First-principles data

When F6FeV (#148) (+1% (0001) biaxial strain) is calculated with HSE12 (remark: doubtful), the calculated electronic band gap is 3.5 eV.

When BeHgCdSe3 (Imm2) is calculated with HSE, the calculated smallest direct gap is 1.325 eV and the directionally averaged hole effective mass (harmonic mean) is 0.259 mₑ.

We ran PBEsol+DMFT on RuTa2 (#139) and found that its maximum PM-phase persistent d-shell moment is 0.154 μ_B, its maximum equal-time d-shell moment is 1.518 μ_B and its quasi-particle mass in units of the bare band mass is 1.126.

In the lab, Ca3N2 (α, anti-bixbyite, Ia-3) shows a band gap of 1.55 eV. We ran DFT-LDA on beta-Ca3N2 and found that its calculated electronic band gap is 0.8 eV.

When Au2CsRbSe4Te2 (#5) (uniaxial [100] strain of -0.5%) is calculated with r²SCAN, the maximum first-shell bond length around rubidium is 4.009 Å and the average lateral strain is 0.182 %.

When CaNbO6Ta (#8) is calculated with MACE-MPA-0 (machine-learned potential) (remark: without LO-TO splitting), the highest phonon wavenumber at q = 0 (without LO–TO splitting) is 812 cm-1.

We ran GGA-PBEsol on YGaCO (R-3m) (-1.5% uniaxial strain along [1-100]) and found that its static dielectric constant κ is 20.

When Se3Sn2Te (#156) is calculated with r2SCAN+rVV10, the cell volume per atom is 28 A^3/atom.

When Al3BN4 (P-43m) (+1% biaxial strain in the (110) plane) is calculated with GGA-PBEsol (remark: without LO-TO splitting), the highest phonon wavenumber at q = 0 (without LO–TO splitting) is 753 cm-1.

When KInO2 (P63/mmc) (+2% biaxial strain in the (11-20) plane) is calculated with r²SCAN, the static dielectric constant κ is 10.

We ran SevenNet-0 (machine-learned potential) on Sc3Au2Cu (P4/mmm) and found that its compression modulus is 97 GPa.

As measured, CaCuO2 (infinite-layer, P4/mmm) has a highest zone-centre phonon of 573 cm⁻¹ (film, 300 K, infrared reflectivity). When infinite-layer CaCuO2 (uniaxial [100] strain of -1%) is calculated with rev-vdW-DF2 (remark: without LO-TO splitting), the highest phonon wavenumber at q = 0 (without LO–TO splitting) is 626 cm-1.